Computed values

According to r²SCAN, RhSi (P21/c) has a theoretical band gap of 0.00 eV.
At the GW (G0W0@HSE06) level, KHf2(PO4)3 (R-3c) (start: HSE06) shows a theoretical band gap of 8.94 eV.
According to HSE, BaCdSbF (P4/nmm) has a theoretical band gap of 0.87 eV.
According to an optimally tuned hybrid with spin-orbit coupling, In2AlN3 (Cmc21) has a theoretical band gap of 2.25 eV.
According to evGW0, Sc3AlO6 (R-3) has a theoretical band gap of 7.73 eV.
At the r²SCAN level, CrB-type YSi (Cmcm) shows a theoretical band gap of 0.00 eV. In experiments on it, the band gap is 0 eV (metallic, no gap).
According to HSE, chalcopyrite BeSnAs2 has a theoretical band gap of 1.32 eV.
According to r²SCANh, AgGaTe2 (I-42d) has a theoretical band gap of 1.29 eV. Experimentally, it has a band gap of 1.32 eV (chalcopyrite, direct).
According to r²SCAN, Zn2Sn2As3N (C2) has a theoretical band gap of 0.00 eV.
According to HSE, ZnIn2GeN4 (I-42m) has a theoretical band gap of 1.54 eV.
At the HSE level, SrBi2Nb2O9 (Cmc21) shows a theoretical band gap of 3.64 eV. Experiment gives it a band gap of 3.43 eV (powder, UV-visible absorption edge).
At the DD-RSH-CAM with spin-orbit coupling level, La2ZnO4 (Pnma) shows a theoretical band gap of 5.71 eV.
At the DD-RSH-CAM level, Na7Al3O8 (P-1) shows a theoretical band gap of 7.13 eV.
At the HSE level, MgZr4O9 (C2/m) shows a theoretical band gap of 5.31 eV.
At the r²SCAN level, PbAl2O4 (Ama2) shows a theoretical band gap of 4.48 eV.
At the r²SCAN level, Lu3Rh2In3 (P-62m) shows a theoretical band gap of 0.00 eV.
According to HSE, zinc-blende ZnSe (F-43m) has a theoretical band gap of 2.42 eV. Measurements on ZnSe (F-43m) find a band gap of 2.67 eV (300 K, direct).
At the G0W0 with spin-orbit coupling level, palmierite-type Ba3Nb2O8 (R-3m) shows a theoretical band gap of 6.71 eV.
According to DD-r²SCANH with spin-orbit coupling, In3AsP2 (Cc) has a theoretical band gap of 1.12 eV.
According to HSE, Ba4Bi2O (I4mm) has a theoretical band gap of 1.07 eV.
According to r²SCAN+rVV10, Sr3MgO (Pm-3m) has a theoretical band gap of 0.00 eV.
At the HSE level, Cd3Te2S (P3m1) shows a theoretical band gap of 0.98 eV.
At the HSE level, HgCd2O3 (R-3m) shows a theoretical band gap of 1.31 eV.
According to HSE, BaZnOS (Cmcm) has a theoretical band gap of 3.41 eV. Measurements on it find a band gap of 3.9 eV (powder, diffuse reflectance).
According to r²SCAN, rosiaite-type SrSb2O6 has a theoretical band gap of 3.73 eV. In experiments on SrSb2O6 (P-31m), the band gap is 5.0 eV (powder, optical).
According to DD-RSH-CAM with spin-orbit coupling, RbScO2 (P63/mmc) has a theoretical band gap of 6.62 eV.
According to r²SCAN, ZrCuSiAs (P4/nmm) has a theoretical band gap of 0.00 eV.
At the an optimally tuned hybrid level, CsCl-type CaO shows a theoretical band gap of 5.28 eV. When CaO (Fm-3m) is measured, the band gap is 7.0 eV.
According to HSE, Sr4OS3 (Pmn21) has a theoretical band gap of 3.53 eV.
According to HSE, Sr3WO6 (P21/c) has a theoretical band gap of 4.55 eV.
At the DD-RSH-CAM with spin-orbit coupling level, epsilon-Zn(OH)2 shows a theoretical band gap of 7.88 eV.
According to HSE, Sr2CdWO6 (P21/c) has a theoretical band gap of 4.69 eV.